crystal, space group, theory, remark, result, experiment
ZrNb2Ge, Cmcm, r2SCAN meta-GGA, -, Drude plasma energy ħΩ_p 3.95 eV; root mean square (RMS) electron velocity on the Fermi surface 4.54 ×10⁵ m/s; figure of merit ρ0λ 16.0 ×10⁻¹⁶ Ω m²; lowest free-carrier plasma energy 2.38 eV; maximum Drude plasma frequency 4.89 eV; resistivity scaling figure of merit ρλ for the best axis 10.3 ×10⁻¹⁶ Ω m², -
NbPt2Ti, "Cmmm, no. 65", r2SCAN meta-GGA, -, electronic DOS at the Fermi energy 0.58 per eV per atom, -
Fe3IrSi4, "R3, no. 146", r2SCAN meta-GGA, "metallic, and in good metals electrons carry most of the heat", ratio of bulk to shear moduli (K/G) 1.75; P-wave velocity VP 6.40 km s⁻¹; shear-wave speed cs 3.65 km s⁻¹; average acoustic velocity 4.05 km s⁻¹; characteristic Debye temperature Θ 532 K; minimum phonon thermal conductivity 1.5 W/mK, -
Hf4N8NbSc3, "R-3m, no. 166", r2SCAN meta-GGA, -, Drude plasma energy ħΩ_p 5.36 eV; root mean square (RMS) electron velocity on the Fermi surface 7.36 ×10⁵ m/s; figure of merit ρ0λ 13.1 ×10⁻¹⁶ Ω m²; lowest free-carrier plasma energy 5.24 eV; maximum Drude plasma frequency 5.57 eV; resistivity scaling figure of merit ρλ for the best axis 12.2 ×10⁻¹⁶ Ω m², -
3R-MoTe2, -, HSE06 hybrid DFT, -, computed minimum direct band gap 1.48 eV; computed Eg (with SOC) 1.19 eV; computed Eg^dir (with SOC) 1.26 eV, "MoTe2 (2H): band gap = 1.0 eV (approximate value); MoTe2 (P63/mmc): smallest direct gap = 1.06 eV (roughly, as the A exciton's energy, at an unstated temperature, by spectroscopic ellipsometry, on exfoliated multilayer flakes)"
tetragonal Br3CsPb, -, r2SCAN+rVV10, -, formation energy per atom -1.47 eV atom⁻¹, -
La8Co2Ru, C2/m, r2SCAN meta-GGA, -, formation energy per atom -0.05 eV atom⁻¹, -
LiZrIrSn, F-43m, r2SCAN meta-GGA, -, elastic stiffness C11 220 GPa; elastic stiffness C12 115 GPa; elastic stiffness C44 103 GPa, -